As measured, unstrained MnAl (CsCl type, Pm-3m) has a = 2.98 Å. As measured, unstrained MnAl (τ (L1_0), P4/mmm) has a density of 5.2 g/cm³. With PBEsol, we obtain for manganese aluminum (Pm$\bar{3}$m) (-1.5% strain applied along the [111] axis) a lattice parameter a of 2.907 angstrom, a D$_{calc}$ of 5.539 g/cm³, a mean NN distance of 2.486 angstrom, a shortest bond length from Al to its first coordination sphere of 2.486 angstrom, a longest Al bond length in the first coordination shell of 2.528 angstrom and an average transverse strain of 0.351 %.
With r2SCAN, we obtain for CsKPb$_{2}$As$_{2}$ (P3m1) a lattice parameter a of 4.355 angstrom, a unit-cell edge length c of 13.08 angstrom, a D$_{calc}$ of 5.693 g/cm³ and a mean NN distance of 3.025 angstrom.
Calculations on AgSn (P6/mmm) with r2SCAN yield a lattice parameter a of 5.801 angstrom, a unit-cell edge length c of 4.929 angstrom, a D$_{calc}$ of 7.858 g/cm³ and a mean NN distance of 2.927 angstrom.
Calculations on CoRhNi$_{4}$Al$_{8}$ (P2/m) with r2SCAN yield a lattice parameter a of 6.914 angstrom, a unit cell dimension b of 4.037 angstrom, a unit-cell edge length c of 7.001 angstrom, a D$_{calc}$ of 5.530 g/cm³, a mean NN distance of 2.423 angstrom and a lattice angle β of the conventional cell of 109.7 degrees.
In the lab, Gd2O2S (P-3m1) shows a = 3.848, c = 6.641 Å (powder, XRD pattern fitting) and a density of 7.3 g/cm³ (Tb-activated phosphor). Calculations on hexagonal gadox with PBEsol yield a lattice parameter a of 3.820 angstrom, a unit-cell edge length c of 6.596 angstrom, a D$_{calc}$ of 7.541 g/cm³, a mean NN distance of 2.403 angstrom, a shortest bond length from Gd to its first coordination sphere of 2.284 angstrom and a longest Gd bond length in the first coordination shell of 2.303 angstrom.
In the lab, LuNbO4 (C2/c) shows a = 6.981, b = 10.827, c = 5.041 Å (single crystal, single-crystal X-ray diffraction, on the paper's own axes). With HSE06, we obtain for monoclinic fergusonite lutetium orthoniobate a lattice parameter a of 6.982 angstrom, a unit cell dimension b of 10.86 angstrom, a unit-cell edge length c of 5.039 angstrom, a D$_{calc}$ of 7.729 g/cm³, a mean NN distance of 1.937 angstrom and a lattice angle β of the conventional cell of 131.7 degrees.
Calculations on Rh$_{6}$CuNiAl$_{4}$ (I4/mmm) (+1.2% isotropic strain within the (001) plane) with PBEsol yield a lattice parameter a of 4.240 angstrom, a unit-cell edge length c of 17.40 angstrom, a D$_{calc}$ of 9.001 g/cm³, a mean NN distance of 2.553 angstrom, a shortest bond length from Al to its first coordination sphere of 2.538 angstrom and a longest Al bond length in the first coordination shell of 3.026 angstrom.
Calculations on SnIn$_{4}$Te$_{7}$ (P$\bar{3}$m1) with r²SCAN+rVV10 yield a lattice parameter a of 4.284 angstrom, a unit-cell edge length c of 23.79 angstrom, a D$_{calc}$ of 6.460 g/cm³ and a mean NN distance of 2.955 angstrom.
Calculations on K$_{2}$ZrTaN$_{6}$ (I4/mmm) with r2SCAN yield a lattice parameter a of 5.967 angstrom, a unit-cell edge length c of 8.451 angstrom, a D$_{calc}$ of 4.795 g/cm³ and a mean NN distance of 2.247 angstrom.
As measured, unstrained Ba3Nb2O8 (R-3m) has a = 6.048, c = 21.289 Å (diffraction). Calculations on palmierite-type Ba$_{3}$Nb$_{2}$O$_{8}$ (R$\bar{3}$m) (-1% isotropic strain within the (0001) plane) with r2SCAN yield a lattice parameter a of 5.999 angstrom, a unit-cell edge length c of 21.50 angstrom, a D$_{calc}$ of 5.396 g/cm³, a mean NN distance of 2.031 angstrom, a shortest bond length from Ba to its first coordination sphere of 2.579 angstrom and a longest Ba bond length in the first coordination shell of 2.779 angstrom.
Calculations on In2Ga3AlAs6 (C222) (+1.5% biaxial strain in the (001) plane) with HSE06 yield a lattice parameter a of 5.895 angstrom, a unit cell dimension b of 17.69 angstrom, a unit-cell edge length c of 5.747 angstrom, a D$_{calc}$ of 5.072 g/cm³, a mean NN distance of 2.506 angstrom and a shortest bond length from Al to its first coordination sphere of 2.477 angstrom.
When CuN3 (I41/a) at ambient pressure is measured, the density is 3.26 g/cm³. Calculations on cuprous azide (I4$_{1}$/amd) (external pressure of 4 GPa) with r²SCAN+rVV10 yield a lattice parameter a of 7.429 angstrom, a unit-cell edge length c of 5.920 angstrom, a D$_{calc}$ of 4.293 g/cm³, a mean NN distance of 1.379 angstrom, a shortest bond length from Cu to its first coordination sphere of 1.958 angstrom and a longest Cu bond length in the first coordination shell of 1.958 angstrom.
As measured, C10H20MgO12 (P-1) has a = 5.568, b = 6.366, c = 11.62 Å (296 K, X-ray diffraction, on the paper's own axes). With r²SCAN+D3(BJ), we obtain for C$_{10}$H$_{20}$MgO$_{12}$ (P$\bar{1}$) (external pressure of 1.5 GPa) a lattice parameter a of 5.232 angstrom, a unit cell dimension b of 6.358 angstrom, a unit-cell edge length c of 11.03 angstrom, a D$_{calc}$ of 1.754 g/cm³, a mean NN distance of 1.113 angstrom and a shortest bond length from H to its first coordination sphere of 0.969 angstrom.
In experiments on TiPtGe (F-43m), a = 5.935 Å (powder, diffraction). Calculations on half-Heusler TiPtGe with HSE06 yield a lattice parameter a of 5.930 angstrom, a D$_{calc}$ of 10.05 g/cm³, a mean NN distance of 2.568 angstrom, a shortest bond length from Ge to its first coordination sphere of 2.568 angstrom and a longest Ge bond length in the first coordination shell of 2.568 angstrom.
With PBEsol, we obtain for BaMnOsO$_{6}$ (P312) (moments aligned in the same direction) a lattice parameter a of 5.137 angstrom, a unit-cell edge length c of 5.569 angstrom, a D$_{calc}$ of 6.243 g/cm³ and a mean NN distance of 1.973 angstrom.
As measured, unstrained ZnS (4H, P63mc) has a = 3.814, c = 12.46 Å. As measured, unstrained ZnS (phase not stated) has a density of 4.05 g/cm³. With HSE06, we obtain for 4H-ZnS (P63mc) (-0.5% biaxial strain in the (11-20) plane) a lattice parameter a of 3.825 angstrom, a unit-cell edge length c of 12.49 angstrom, a D$_{calc}$ of 4.072 g/cm³, a mean NN distance of 2.343 angstrom, a shortest bond length from S to its first coordination sphere of 2.342 angstrom and a longest S bond length in the first coordination shell of 2.348 angstrom.